{"compound": "TiMoSeTe3", "space_group": "P3m1", "system": "Cl substituting for Te (site 1 of 3), 8.33% Cl", "method": "rev-vdW-DF2", "lattice parameter along the a axis [Å]": 3.543, "avg. dopant–NN distance (3 neighbors) [Å]": 2.497}
{"compound": "NbTaN", "space_group": "P3m1", "system": "neutral missing Nb atom, 27-atom cell, from the pure elements", "method": "DFT-LDA", "remark": "doubtful: it includes the strain energy of another functional's geometry", "energy of formation [eV]": 3.19}
{"compound": "PdNiSi2", "space_group": "P21", "system": "(001) surface, 13.9 Å film", "method": "DFT (PBEsol)", "vacuum work function [eV]": 4.75}
{"compound": "rhombohedral BiFeO3", "space_group": "R3c", "system": "neutral O vacancy, 30-atom cell", "method": "DFT (PBE)", "total spin moment per cell [μ_B]": 0.000, "largest atomic spin magnetic moment [μ_B]": 3.485}
{"compound": "ordered Ge0.5Si0.5O2(0 0 1)", "space_group": "P21/c", "system": "9.4 Å film", "method": "DFT (PBE)", "avg. NN distance r_NN [Å]": 1.735, "slab thickness between the outermost nuclei [Å]": 8.870, "shortest interatomic distance [Å]": 1.638}
{"compound": "AlGa2PAs2(1 0 0)", "space_group": "I-4m2", "system": "5.9 Å film", "method": "DFT (PBEsol)", "calculated band-gap energy [eV]": 0.18}
{"compound": "ordered Sn0.125Ge0.875", "space_group": "Amm2", "system": "neutral missing Ge atom (site 5 of 5), 32-atom cell, Sn-rich", "method": "SevenNet-0 (machine-learned potential)", "energy of formation [eV]": 1.22}
{"compound": "MoRuGe2", "space_group": "P21", "system": "(100) surface, 9.8 Å film", "method": "r2SCAN meta-GGA", "DOS near E_F (about ±0.2 eV) [states/eV per atom]": 0.712}
{"compound": "Si6SnGe5", "space_group": "P31m", "method": "SevenNet-l3i5 (machine-learned potential)", "bulk modulus K [GPa]": 63}
{"compound": "MgZn2O3", "space_group": "P3m1", "system": "(11-20) surface, 6.5 Å film", "method": "HSEsol", "calculated band-gap energy [eV]": 3.36, "measured": "MgZn2O3 (alloy, P63mc): band gap = 3.99 eV (film, optical transmission)"}
{"compound": "Sn2CdAu", "space_group": "P-3m1", "system": "neutral interstitial H, 36-atom cell", "method": "DFT (PBEsol)", "displacement d_max of the most displaced host atom [Å]": 0.234}
{"compound": "Al2Ru", "space_group": "P-3m1", "method": "DFT (PBEsol)", "DOS near E_F (about ±0.2 eV) [states/eV per atom]": 0.600}
{"compound": "NiIr5Mg2B2", "space_group": "P4/mbm", "method": "DFT (PBEsol)", "V/N [Å3/atom]": 12.5}
{"compound": "WN (tungsten mononitride)", "space_group": "P63mc", "system": "(10-10) surface plane, 10.0 Å film", "method": "SevenNet-0 (machine-learned potential)", "surface energy σ [J m⁻²]": 1.17}
{"compound": "ordered Sn0.25Ge0.75C", "space_group": "Pm", "method": "PET-OMat-S (machine-learned potential)", "formation energy referenced to the R-3m phases of GeC and SnC [meV per atom]": 54.21}
{"compound": "Ta2Si", "space_group": "I4/mcm", "system": "Sn substituting for Si, 25% Sn", "method": "r2SCAN meta-GGA", "DOS near E_F (about ±0.4 eV) [states/eV per atom]": 0.549}